1. Sb2Te3 (space group R-3m): PET-OMat-S+D3(BJ) (machine-learned potential) shear modulus (Hill average) 15.22 GPa, Young's modulus (Hill average) 38.05 GPa, elastic constant C11 54.83 GPa, elastic constant C12 12.38 GPa, elastic constant C13 19.84 GPa, elastic constant C33 26.06 GPa [measured: shear modulus = 18 GPa (polycrystal, 300 K, resonant ultrasound), Young's modulus = 45 GPa (polycrystal, 300 K, resonant ultrasound)]
2. trichromium silicide (space group Fm-3m): SevenNet-l3i5 (machine-learned potential) shear modulus (Hill average) 55.14 GPa, Young's modulus (Hill average) 152.7 GPa, elastic constant C11 257.2 GPa, elastic constant C12 201.5 GPa, elastic constant C44 86.90 GPa, Poisson's ratio (Hill average) 0.384 [measured: Cr3Si (Pm-3n): shear modulus = 137 GPa, Young's modulus = 351 GPa, Poisson's ratio = 0.286]
3. NbRu (space group P4/mmm): MACE-MPA-0 (machine-learned potential) shear modulus (Hill average) 58.45 GPa, Young's modulus (Hill average) 160.0 GPa, elastic constant C11 326.1 GPa, elastic constant C12 133.1 GPa, elastic constant C13 142.6 GPa, elastic constant C33 341.0 GPa
4. zinc-blende magnesium selenide (space group F-43m): DFT-PBE shear modulus (Hill average) 16.20 GPa, Young's modulus (Hill average) 43.44 GPa, Poisson's ratio (Hill average) 0.341, longitudinal speed of sound in a polycrystal 4.584 km/s, transverse speed of sound in a polycrystal 2.254 km/s, elastic Debye temperature 251.5 K